DFT results

Cu3Au-type TiIr₃, external pressure of 5 GPa by r²SCAN+rVV10 => volume 14.1 Å^3/atom [observed: TiIr3 (Pm-3m) at ambient pressure: volume 14.36 Å³/atom (diffraction)]
trigonal Cs₂LiRhCl₆ in P3̄m1, No. 164 by r2SCAN => lowest zone-center optical phonon frequency (negative if imaginary) 41.92 cm⁻¹, ⟨ε_∞⟩ 3.062, long-wavelength refractive index n_∞ averaged over polarisation directions 1.750, optical anisotropy Δn (n_e − n_o) 0.012
tetragonal Ga₂SiS in I4̄2d, No. 122, +2% strain along the [100] axis, no transverse cell relaxation by r²SCAN+D4 => static dielectric constant ε_0 14.1
HfTiAu2 in P4mm by optPBE-vdW => electronic density of states near the Fermi level (within about 0.2 eV) 0.535 states/eV per atom, average Fermi velocity 4.291 10⁵ m/s
orthorhombic Cd₃Y₆Al₂In in Immm, No. 71 by HSE12s => volume 25.5 Å^3/atom
rhombohedral GaZn₂Ge in R3m, No. 160 by HISS => electronic density of states near the Fermi level (within about 0.2 eV) 0.310 states/eV per atom, average Fermi velocity 12.84 10⁵ m/s
orthorhombic TiHfCN in Pmm2, No. 25, using the TiNbCN cell parameters by HISS => electronic density of states near the Fermi level (within about 0.2 eV) 0.304 states/eV per atom, average Fermi velocity 4.543 10⁵ m/s
rhombohedral Cu₂STe in R3m, No. 160 by HSE06 (remark: doubtful: it relaxed to a cell whose proportions differ from the given one's by over 8%) => volume 20.7 Å^3/atom
monoclinic CaMg₂Ga₂N₄ in Cm, No. 8 by r2SCAN => ⟨d_NN⟩ (Ga site, 4-fold coordination) 1.968 angstrom
trigonal ZnHgSe₂ in P3m1, No. 156 by HSE06 => unit cell dimension a 4.187 angstrom, unit cell dimension c 13.84 angstrom, density ρ 6.702 g cm⁻³, average nearest-neighbour interatomic distance 2.541 angstrom
Ti2WMoS2Se6 in Pmm2, -2% biaxial strain in the (010) plane by rVV10 => electronic density of states near the Fermi level (within about 0.4 eV) 0.583 states/eV per atom, E_strained − E_unstrained 9.541 meV/atom, mean in-plane stress σ_∥ (positive = tensile) -3.761 GPa
tetragonal TaAg₂Cu₃ in P4mm, No. 99 by EAM (force field) (remark: doubtful: it relaxed to a cell whose proportions differ from the given one's by over 8%) => volume 14.8 Å^3/atom
Li2SrOsO6 in Fm-3m by HSE06 (remark: doubtful) => harmonic average of the effective mass of holes over crystal directions 2.782 mₑ
SnGe4S2Te3 in Cm by PBEsol => unit cell dimension a 7.267 angstrom, unit-cell parameter b 4.073 angstrom, unit cell dimension c 16.61 angstrom, density ρ 5.837 g cm⁻³, average nearest-neighbour interatomic distance 2.681 angstrom, β angle of the conventional unit cell 97.84 degrees
trigonal Cd₄SSe₃ in P3m1, No. 156 by PBEsol (remark: without LO-TO splitting) => top zone-centre optical mode 272 cm⁻¹
TiPdAu in I4mm by PET-OMAD-S (machine-learned potential) => volume 15.6 Å^3/atom